Calculated properties

| Compound | Space group | Theory | Average volume per atom [Å^3/atom] | expt. |
|---|---|---|---|---|
| Ta2AlC MAX phase | P63/mmc, No. 194 | BEEF-vdW | 14.4 | - |
| monoclinic HfO2 | - | DFT-LDA | 11.1 | volume 11.53 Å³/atom (diffraction) |
| LaOs2 | P63/mmc | MS2 | 18.6 | LaOs2 (Fd-3m): volume 19.29 Å³/atom (diffraction) |
| chalcopyrite AgGaS2 | I-42d | OFR2 | 21.2 | volume 21.30 Å³/atom (diffraction) |
| RbCuZrSe3 | Cmcm, No. 63 | vdW-DF2 | 27.7 | - |
| rhombohedral perovskite CsGeCl3 | - | revPBE+D3 | 32.4 | - |
| C15 YFe2 | - | HSEsol | 17.0 | - |
| C15b ZrNi5 | - | r2SCAN0 | 12.8 | - |
| SiI4 | Pa-3, No. 205 | r²SCAN | 46.4 | volume 42.98 Å³/atom (diffraction) |
| Tm2ZnS4 | Pnma | HSEsol | 22.5 | volume 23.21 Å³/atom (diffraction) |
| NaCl-type YbP | - | revPBE+D3 | 20.8 | volume 21.39 Å³/atom (diffraction) |
| tetragonal TlInTe2 | I4/mcm, No. 140 | rev-vdW-DF2 | 32.9 | volume 32.28 Å³/atom (diffraction) |
| Sr2YbNbO6 | P21/c, No. 14 | HSE06+D3 | 13.4 | volume 13.83 Å³/atom (295 K, diffraction) |
| kagome Fe3Sn2 | R-3m, No. 166 | vdW-DF-cx | 15.6 | - |
| In2Te3 | Imm2, No. 44 | GGA-PBEsol | 35.0 | In2Te3 (F-43m): volume 35.18 Å³/atom (diffraction) |
| BiCdO2Cl | P21/m, No. 11 | LAK | 19.9 | volume 18.65 Å³/atom (293 K, diffraction) |
| CrB-type ScSi | - | B3LYP | 18.4 | - |
| HfMo2 | Fd-3m, No. 227 | r2SCAN+D4 | 17.8 | volume 17.93 Å³/atom (diffraction) |
| half-Heusler TiCoSb | - | vdW-DF3-opt2 | 16.7 | - |
| Ba3P3O10Cl | Pca21 | HSE | 16.9 | volume 16.64 Å³/atom (293 K, diffraction) |
| tetragonal Na3SbS4 | P-421c, No. 114 | BLYP | 28.1 | volume 23.39 Å³/atom (diffraction) |
| delafossite CoPdO2 | R-3m | BLYP | 11.0 | - |
| perovskite KMgF3 | Pm-3m, No. 221 | AM05 | 13.0 | volume 12.67 Å³/atom (diffraction) |
| AgAsSe2 | R-3m, No. 166 | vdW-DF2 | 24.7 | volume 22.54 Å³/atom (diffraction) |
| Pb2(VO)3(SeO3)5 | Pnma, No. 62 | HSE | 15.1 | volume 14.74 Å³/atom (293 K, diffraction) |
| FeB-type TiB | - | optB88-vdW | 10.6 | volume 10.67 Å³/atom (diffraction) |
| α-NiS | P63/mmc, No. 194 | vdW-DF3-opt2 | 13.2 | volume 13.71 Å³/atom (300 K, diffraction) |
| D03 Fe3Ga | - | RPBE | 12.4 | Fe3Ga (Pm-3m): volume 12.45 Å³/atom (diffraction) |
| chalcopyrite MgSiP2 | I-42d | B3LYP | 21.4 | volume 20.65 Å³/atom (diffraction) |
| FeB-type HfSi | - | rev-vdW-DF2 | 17.0 | volume 16.97 Å³/atom (diffraction) |
| alpha-FeP4 | P21/c | r2SCAN+D3 | 14.2 | FeP4 (C2221): volume 14.13 Å³/atom (diffraction) |
| AlB2-type ScB2 | - | r2SCAN+rVV10 | 10.0 | volume 10.08 Å³/atom (diffraction) |